Simulation summary

According to PET-MAD-S 1.6+D3(BJ) (machine-learned potential), TiSiC$_2$ (space group R3m) has a volume of 12 Å³/atom. At the GGA-PBEsol level, Heusler InCu$_2$Lu shows a volume of 17 Å³/atom. In the lab, InCu2Lu (Fm-3m) shows a volume of 17.24 Å³/atom (diffraction).